According to MACE-MPA-0 (machine-learned potential), Nb3SnPb2O9 (Cmmm) has a volume of 13.9 Å³/atom. According to r²SCAN, ordered InP0.5As0.5 (P3m1) has an energy of formation of -0.06 eV/atom. According to rVV10, C7H3F2N (P21/m) (at 1.5 GPa) has a volume of 10.3 Å³/atom. Experimentally, C7H3F2N (P21/m) at ambient pressure has a volume of 11.80 Å³/atom (172 K, diffraction). According to r²SCAN, Zr7Mn2 (C2/m) has a mean distance from the Zr site to its first shell of neighbours of 3.148 Å. At the GGA-PBEsol level, PbGaKS4 (I-4) shows a mean electron mass of 0.63 m_e. At the mBEEF level, Nb2WS4Se2 (P3m1) (ε_biax = +4.5% in the (0001) plane) shows a density of states within about 0.2 eV of the Fermi level of 0.724 states/eV per atom. According to r²SCAN, TaRu (P4/mmm) (+0.75% uniaxial strain along [001]) has a density of states within about 0.2 eV of the Fermi level of 0.927 states/eV per atom, a mean Fermi velocity of 5.141 10⁵ m/s, an energy relative to the unstrained cell of 0.566 meV/atom and a uniaxial stress, positive in tension of 1.594 GPa. At the HSE03 level, Zr2TiSe3Te3 (P3m1) (at 3 GPa) shows a density of states within about 0.2 eV of the Fermi level of 0.208 states/eV per atom.